Compound & Symmetry & Functional & Formation energy [eV per atom] & experiment \\
\hline
hexagonal La$_{2}$O$_{2}$S & P$\bar{3}$m1 & optB88-vdW & -3.41 & formation enthalpy = -1724 kJ/mol, or -3.573 eV/atom (powder, average of compiled experimental values) \\